cubic CuNi₂Sn (Fm3̄m) by GGA-PBE -> DOS within ~0.2 eV of EF 0.560 states/eV per atom, average Fermi velocity 6.088 10⁵ m/s
orthorhombic Hf₂TaTiN₄ (Cmmm) by PET-OMat-S (machine-learned potential) -> bulk modulus 279 GPa
orthorhombic TiSi₂O₆ (C222) by rev-vdW-DF2 -> theoretical band gap 4.1 eV
anatase HfO₂ by GW (G0W0 from PBE) -> theoretical band gap 6.3 eV; vs experiment: HfO2 (phase not stated): band gap = 5.78 eV
monoclinic ordered In₀.₂₅Al₀.₇₅N (Pm) by PET-MAD-S 1.6 (machine-learned potential) -> E_f -1.2 eV/atom
AgCoGe2O6 (C2/c) by r2SCAN meta-GGA -> net magnetization 0.0 μ_B/atom
rock-salt BaSe, at 1 GPa by GGA-PBE (remark: without LO-TO splitting) -> ω_max(Γ) 107 cm⁻¹; vs experiment: BaSe (Fm-3m) at ambient pressure: highest zone-centre phonon = 100 cm⁻¹ (infrared reflection TO mode)
tetragonal ordered Sn₀.₅Ge₀.₅O₂ (P4̄2₁m), +1.12% shear strain between [100] and [001] by rigid-ion Morse (force field) -> strain energy Es 0.584 meV atom⁻¹, shearing stress (τ) 1.567 GPa
hexagonal Li₆NiPb₂ (P6̄2m) by MACE-MPA-0 (machine-learned potential) -> E_f -0.1 eV/atom
monoclinic TaNbO₅ (P2₁/m), +3.38% shear strain between [010] and [100] by GGA-PBE -> theoretical minimum direct energy gap 2.923 eV
monoclinic Pt₂RuNiGe₄ (Pm), at 1.5 GPa by GGA-PBE -> a-axis lattice constant 5.537 Å, b lattice parameter 3.622 Å, lattice parameter c 6.191 Å, ρ_calc 11.24 g/cm^3, mean distance to the closest neighbouring atom 2.447 Å, average nearest-neighbor distance at the 10-coordinate Ru site 2.675 Å
HfVO4 (Cmmm), at 8 GPa by r2SCAN meta-GGA -> highest spin moment of any atom 1.007 Bohr magnetons
Zn2SeTe (P3m1) by PBE+D3 -> Debye temperature from elastic wave velocities 221.0 K
cubic Ti₃AlB (Pm3̄m), -1.2% uniaxial strain along [110] by revPBE -> theoretical band gap 0.0 eV
wurtzite MgTe, -1.5% biaxial strain in the (10-10) plane by GGA-PBE -> minimum optical phonon frequency ω_min at the Γ point (imaginary modes negative) 37.62 cm⁻¹, ε∞ (isotropic average) 5.493, directionally averaged long-wavelength refractive index 2.344
PbPt2O3 (Cmmm) by MACE-MPA-0 (machine-learned potential) -> bulk modulus 90 GPa
NbS₂, two-dimensional crystal, +3% biaxial strain in its plane by r2SCAN meta-GGA -> electron work function 5.4 eV
trigonal Co₂NiGe₆ (P3̄m1) by DFT-LDA -> E_f -0.2 eV/atom
CuPt-ordered GaAlAs2 (R3m), +1.5% uniaxial strain along [1-100] by PET-OMat-S (machine-learned potential) (remark: without LO-TO splitting) -> ω_max(Γ) 346 cm⁻¹
tetragonal Pb₂TiSnO₆ (I4mm), +0.5% biaxial strain in the (001) plane by GGA-PBE -> conduction-band effective mass 0.73 m_0
rock-salt YBi by GGA-PBE -> DOS within ~0.2 eV of EF 0.150 states/eV per atom
tetragonal ScHgInC₂ (P4̄m2) by TPSS -> mean atomic volume 18 Å³ per atom
orthorhombic Ga₆NP₅ (C222) by GGA-PBEsol -> theoretical band gap 0.7 eV
sphalerite (ZnS), +3% biaxial strain in the (001) plane by GGA-PBEsol -> strain energy Es 9.514 meV atom⁻¹, mean in-plane normal stress in the tension-positive convention 2.590 GPa
AuAlTe2 (P-3m1) by LDA (VWN) -> DOS within ~0.2 eV of EF 0.375 states/eV per atom, average Fermi velocity 6.432 10⁵ m/s
tetragonal ordered CaTe₀.₅Se₀.₅ (P4/nmm) by GGA-PBEsol -> mean atomic volume 28 Å³ per atom
L12 ScPt₃ (Pm3̄m) by GGA-PBE -> elastic tensor component C44 115.7 GPa, Poisson's ratio (Voigt–Reuss–Hill average) 0.297, longitudinal sound velocity vl (polycrystalline) 4.473 km/s, S-wave velocity of the polycrystalline material 2.404 km/s, Debye temperature from elastic wave velocities 316.8 K
orthorhombic TiW (Cmmm), +1.6% biaxial strain in the (010) plane, other dimensions held by MACE-MPA-0 (machine-learned potential) (remark: without LO-TO splitting) -> ω_max(Γ) 193 cm⁻¹
orthorhombic B₂Al₃P₂As₃ (Imm2) by revPBE+D3(BJ) -> orientationally averaged effective hole mass (harmonic average) 0.292 m_0
monoclinic Pt₄SSe₄Te₃ (Cm) by r2SCAN+D3(BJ) -> mean atomic volume 22 Å³ per atom
w-BN by DFT-LDA -> mean atomic volume 6 Å³ per atom; vs experiment: BN (F-43m): volume = 5.91 Å³/atom (diffraction)
rutile-type SiO₂ by GGA-PBEsol -> Hill-averaged shear modulus GH 209.4 GPa, aggregate Young's modulus Y (VRH) 506.7 GPa, elastic tensor component C11 418.2 GPa, elastic tensor component C12 195.8 GPa, elastic tensor component C13 185.7 GPa; vs experiment: shear modulus = 220 GPa (stishovite (rutile structure), 298 K, isotropic average), Young's modulus = 536.2 GPa (single crystal, Hill average of measured single-crystal constants), C11 = 455 GPa (single crystal, Brillouin scattering), C12 = 211 GPa (stishovite (rutile structure), 298 K), C13 = 192 GPa (single crystal, Brillouin scattering)